DFT results

Calculations on ZrSeTe (P21/m) with r2SCAN+D3(BJ) yield an average DOS within approximately ±0.2 eV of the Fermi level of 0.086 states/eV per atom and a relative energy E_rel (reference: P1 structure) of 0.59 meV/atom.
With r2SCAN+SOC, we obtain for ZrPtSi (Pnma) (+2.4% uniaxial strain along [100]) a volume per atom of 16.5 Å3/atom. In the lab, unstrained ZrPtSi (Pnma) shows a volume of 16.17 Å³/atom (295 K, diffraction).
Calculations on R-phase NiTi (P-3) (uniaxial [0001] strain of +1%) with DFT-r2SCAN yield an average DOS within approximately ±0.4 eV of the Fermi level of 1.068 states/eV per atom, a strain energy of 0.348 meV/atom and an applied uniaxial stress (σ > 0 for tension) of 0.891 GPa.
Calculations on TiNi4Pt5 (P4/mmm) with PET-OMat-S (machine-learned potential) yield a K0 of 204 GPa.
Calculations on D019 MoCo3 (P6_3/mmc) with DFT (LDA) yield an average DOS within approximately ±0.2 eV of the Fermi level of 1.124 states/eV per atom and a largest on-site spin moment of 0.001 Bohr magnetons.
With rev-vdW-DF2, we obtain for trigonal Hf4SnS7Se3 (P3m1) a volume per atom of 23.1 Å3/atom.
With r2SCAN+rVV10, we obtain for hexagonal graphite (carbon) ([11-20]–[0001] shear strain: +1.5%) a mean nearest-neighbour (NN) spacing of 1.418 Å, a distance from carbon to the closest atom in its first coordination shell of 1.418 Å and a longest C–neighbour distance in the first coordination sphere of 1.418 Å.
With DFT-r2SCAN, we obtain for tetragonal CoRhAu (P4/nmm) a net magnetic moment μ of 1.01 μB per atom.
With MACE-MPA-0 (machine-learned potential), we obtain for monoclinic Nb8Ni3Au (C2/m) a K0 of 192 GPa.
With DFT-PBEsol, we obtain for tetragonal NdRu2AsP (I4mm) a volume per atom of 16.8 Å3/atom.
Calculations on trigonal Na2MoF6 (P-31m) (biaxial ε∥ = +0.75%, (10-10) plane) with PET-OMat-S (machine-learned potential) yield a volume per atom of 14.3 Å3/atom.
Calculations on γ-titanium monoaluminide (+1% [001] uniaxial strain, lateral dimensions fixed) with SCAN+rVV10 yield an average DOS within approximately ±0.2 eV of the Fermi level of 0.762 states/eV per atom, a mean Fermi velocity ⟨vF⟩ of 4.162 10⁵ m/s, a strain energy of 1.087 meV/atom and an applied uniaxial stress (σ > 0 for tension) of 2.186 GPa.